[GGA-PBE] InVSe4 (space group P2/m), two-dimensional structure, 1-layer-thick film: E_vac − EF = 5.7 eV
[GGA-PBE] PtNiGe (space group I-4m2), (100) surface, t_film = 9.7 Å: average nearest-neighbor distance = 2.424 Å, height difference between the highest and lowest nuclei in the film = 8.111 Å, smallest interatomic separation = 2.339 Å
[GGA-PBE] CoPdGe2 (space group Pmn21), (100) surface, t_film = 8.5 Å: density of electronic states g(E) within roughly 0.2 eV on either side of the Fermi level = 0.620 states/eV per atom
[GGA-PBEsol] ordered Ge1.5Si1.5N4 (space group R3), O_N (next to 3 Si), on 1 of 16 sublattice sites: cell length a = 9.439 Å, cell length c = 5.772 Å, ⟨d⟩ from the doped site to its 3 NNs = 1.879 Å, lattice volume change on a per-atom basis = 1.585 %
[GGA-PBEsol] HfSiO4 (space group I41/amd) (remark: doubtful: it includes the strain energy of another functional's geometry): formation energy per atom = -3.3 eV per atom; vs measured: formation enthalpy -2050.6 kJ/mol (hafnon (zircon structure), 298 K, drop solution calorimetry)
[r²SCAN+rVV10] ordered Mg0.5Zn0.5O (space group P3m1), (11-20) surface, t_film = 9.9 Å (remark: doubtful: it includes the strain energy of another functional's geometry): surface energy per unit area = 1.4 J/m2
[vdW-DF] Bi2Se (space group P-3m1), Fe_Bi (site 3 of 4), 12.5% Fe doping: density of electronic states g(E) within roughly 0.4 eV on either side of the Fermi level = 0.628 states/eV per atom, near-EF spin polarization = -25.39 %, total spin magnetic moment of the cell = 2.521 μ_B, largest local magnetic moment (spin contribution) = 2.516 μ_B
[PBE0] ordered Mg0.5Zn0.5Se (space group P3m1), P_Se (site 2 of 6), on 1 of 18 sublattice sites (remark: doubtful): total spin magnetic moment of the cell = 0.000 μ_B, largest local magnetic moment (spin contribution) = 0.000 μ_B
[GGA-PBEsol] cubic BP, (110) surface, t_film = 19.2 Å: ionization potential = 5.5 eV
[DFT-LDA] RuCuAl2 (space group P4/mmm), (110) surface, 8.5 Å film: surface energy per unit area = 1.9 J/m2
[GGA-PBEsol] InGaSeTe, neutral Va_In in a sheet, 36-atom supercell: computed widest DOS gap near the Fermi level EF = 0.270 eV, computed energy separation between the highest filled and lowest empty states = 0.000 eV
[HSE06@PBE] K3P (space group P63/mmc): computed lowest direct bandgap = 0.876 eV
[WC] Nb (space group Im-3m), (110) surface, t_film = 18.5 Å (remark: doubtful: it includes the strain energy of another functional's geometry): surface energy per unit area = 2.3 J/m2; vs measured: Nb (Im-3m): mean surface energy 2.1 J/m² (high temperature, printed temperature unit doubtful)
[GGA-PBEsol] SrCaSbI (space group P4/mmm), (110) surface, 9.9 Å film: conduction band minimum below the vacuum level = 3.1 eV
[GGA-PBEsol] AuAlTe2 (space group R3m), (11-20) surface, t_film = 4.5 Å: surface energy per unit area = 0.1 J/m2
[MACE-MPA-0 (machine-learned potential)] anatase TiO2 (space group I41/amd): elastic stiffness constant C44 = 53.43 GPa, VRH Poisson's ratio = 0.357, vL (polycrystal) = 8.175 km/s, transverse elastic wave velocity in the polycrystal = 3.857 km/s, Debye temperature from elastic wave velocities = 567.5 K; vs measured: TiO2 (phase not stated): Poisson's ratio 0.28 (polycrystal, 298 K), longitudinal speed of sound 9.15 km/s (298 K), Debye temperature 781 K (298 K, from elastic constants, sound velocities); TiO2 (rutile, P42/mnm): transverse speed of sound 5.14 km/s (polycrystal)
[GGA-PBEsol] Ta3Al5 (space group Pmmm), neutral Al vacancy (site 3 of 4), 32-atom cell, Al-rich (remark: doubtful: it includes the strain energy of another functional's geometry): formation enthalpy = 1.7 eV
[GGA-PBE] GdCl3 (space group P63/m), (0001) surface, 6.1 Å film: surface energy per unit area = 0.4 J/m2
[GGA-PBEsol] PbS2 (space group I4/mcm): cell length a = 6.064 Å, cell length c = 7.462 Å
[revTPSS] YSc2Al2N5 (space group C2/m) (remark: doubtful: it includes the strain energy of another functional's geometry): mixing enthalpy with respect to C2/m YSc4N5 and C2/m YAl4N5 = 70.86 meV atom⁻¹
[GGA-PBEsol] CsScF4 (space group I-4m2), (100) surface, t_film = 8.1 Å: conduction band minimum below the vacuum level = 1.7 eV
[optB88-vdW] TaC, (110) film, about 8 Å thick, with Zr for the outermost Ta: density of electronic states g(E) within roughly 0.2 eV on either side of the Fermi level = 0.268 states/eV per atom
[HSE] NbVO5 (space group Cm), (010) surface, 9.3 Å film: ionization potential = 7.9 eV
[TPSS] CrBr3 (space group R-3), two-dimensional structure, 1-layer-thick film: computed VBM–CBM gap = 1.9 eV; vs measured: bulk CrBr3 (R-3): optical gap 1.68 eV (4.2 K, optical absorption)
[r²SCAN] NiGe (space group Pmmn), (010) surface, 5.0 Å film (remark: doubtful: it includes the strain energy of another functional's geometry): surface energy per unit area = 1.2 J/m2
[GGA-PBE] Li4SiO4 (space group P-1), F_O (site 2 of 4), on 1 of 16 sublattice sites: cell length a = 5.081 Å, cell length b = 5.092 Å, cell length c = 7.688 Å, average distance from the dopant site to its nearest neighbor = 1.786 Å, lattice volume change on a per-atom basis = 2.848 %
[PBE+D3(BJ)] 2H-SnS2, Hf_Sn, on 1 of 9 sublattice sites: cell length a = 3.662 Å, cell length c = 5.820 Å, ⟨d⟩ from the doped site to its 6 NNs = 2.564 Å, lattice volume change on a per-atom basis = 0.069 %
[r²SCAN] graphite (C) (space group P63/mmc), two-dimensional structure, 1-layer-thick film (remark: doubtful): E_vac − EF = 4.3 eV; vs measured: C (P63/mmc): work function 4.8 eV (film, 7 layers, Kelvin probe force microscopy in ultra-high vacuum)
[GGA-PBE] Ti3HfCN3 (space group R3m): cell volume per atom = 10 A^3/atom
[GGA-PBEsol] Nb3AsP2 (space group Cm): cell volume per atom = 16 A^3/atom
[SevenNet-l3i5 (machine-learned potential)] HfZrTi2N4O2 (space group P1): transverse elastic wave velocity in the polycrystal = 3.538 km/s, Debye temperature from elastic wave velocities = 518.8 K
[GGA-PBEsol] NbPS (space group Immm), (001) surface, 11.9 Å film: density of electronic states g(E) within roughly 0.2 eV on either side of the Fermi level = 0.324 states/eV per atom